First-principles data

PBE gives Ta2NbMoCo8 in P3m1 (-1.6% uniaxial strain along [0001]) an a of 4.783 Å, a lattice constant c of 7.593 Å, a crystal density of 11.29 g cm⁻³, a mean nearest-neighbor separation of 2.473 Å, a smallest first-neighbour distance of tantalum of 2.688 Å and a largest Ta–ligand distance in the first coordination shell of 2.961 Å.

PBEsol gives tetragonal Fe2PtNi in P4mm (+2% uniaxial deformation along [001]) an a of 2.593 Å, a lattice constant c of 21.88 Å, a crystal density of 12.37 g cm⁻³, a mean nearest-neighbor separation of 2.533 Å, a smallest first-neighbour distance of iron of 2.500 Å and a largest Fe–ligand distance in the first coordination shell of 2.673 Å.

PBEsol predicts that triclinic Li4TeO5 in P-1 ((010)-plane biaxial strain: -4.5%) has an a of 4.881 Å, a b-axis lattice constant of 5.316 Å, a lattice constant c of 7.417 Å, a crystal density of 4.490 g cm⁻³, a mean nearest-neighbor separation of 1.931 Å and a smallest first-neighbour distance of lithium of 1.945 Å. Experiment gives Li4TeO5 (P-1) a = 5.098, b = 5.175, c = 7.749 Å (on the paper's own axes).

PBEsol predicts that cubic potassium hexachlorotellurate has an a of 10.03 Å, a crystal density of 2.758 g cm⁻³ and a mean nearest-neighbor separation of 2.754 Å. Experimentally, it has a = 10.16 Å (K2PtCl6 type (J1_1)). Experimentally, K2TeCl6 (phase not stated) has a density of 2.645 g/cm³.

PBE gives rhombohedral In3AlP2As2 in R3m (-0.75% uniaxial deformation along [1-100]) an a of 4.191 Å, a lattice constant c of 41.35 Å, a crystal density of 4.595 g cm⁻³, a mean nearest-neighbor separation of 2.543 Å, a smallest first-neighbour distance of indium of 2.571 Å and a largest In–ligand distance in the first coordination shell of 2.683 Å.

PBE predicts that trigonal Mg6S3Te2Se in P31m ((0001)-plane biaxial strain: +1%) has an a of 7.460 Å, a lattice constant c of 6.833 Å, a crystal density of 2.906 g cm⁻³, a mean nearest-neighbor separation of 2.543 Å, a smallest first-neighbour distance of tellurium of 2.753 Å and a largest Te–ligand distance in the first coordination shell of 2.828 Å.

PBE gives rhombohedral ordered Ba0.5Ca0.5F2 in R-3m ((0001)-plane biaxial strain: +1%) an a of 4.253 Å, a lattice constant c of 40.31 Å, a crystal density of 3.998 g cm⁻³, a mean nearest-neighbor separation of 2.454 Å, a smallest first-neighbour distance of fluorine of 2.272 Å and a largest F–ligand distance in the first coordination shell of 3.177 Å.

PBEsol gives trigonal germanium nitride (Ge3N4) in P31c an a of 8.223 Å, a lattice constant c of 5.946 Å, a crystal density of 5.225 g cm⁻³, a mean nearest-neighbor separation of 1.834 Å and a minimum nearest-neighbour distance for Ge of 1.827 Å. When it is measured, a = 8.202, c = 5.941 Å (powder) and the density is 5.25 g/cm³ (α).

PBE predicts that tetragonal TiVO4 in P-421m has an a of 4.612 Å, a lattice constant c of 5.837 Å, a crystal density of 4.355 g cm⁻³ and a mean nearest-neighbor separation of 1.904 Å.

PBEsol gives monoclinic AuIn3 in C2/m an a of 6.179 Å, a b-axis lattice constant of 3.576 Å, a lattice constant c of 8.829 Å, a crystal density of 9.532 g cm⁻³, a mean nearest-neighbor separation of 2.877 Å and a cell angle beta (conventional cell) of 104.8 °.

PBE gives vanadium dioxide(B) ((001)-plane biaxial strain: +0.8%) an a of 12.09 Å, a b-axis lattice constant of 3.743 Å, a lattice constant c of 6.389 Å, a crystal density of 3.987 g cm⁻³, a mean nearest-neighbor separation of 1.817 Å and a smallest first-neighbour distance of oxygen of 1.702 Å. When VO2 (C2/m) is measured, a = 12.093, b = 3.702, c = 6.433 Å (on the paper's own axes). When unstrained VO2 (VO2(B), C2/m) is measured, the density is 4.05 g/cm³.

r2SCAN predicts that monoclinic ordered Mg0.25Zn0.75O in Cc ((001)-plane biaxial strain: -2%) has an a of 10.17 Å, a b-axis lattice constant of 6.360 Å, a lattice constant c of 5.757 Å, a crystal density of 5.074 g cm⁻³, a mean nearest-neighbor separation of 1.958 Å and a smallest first-neighbour distance of oxygen of 1.950 Å.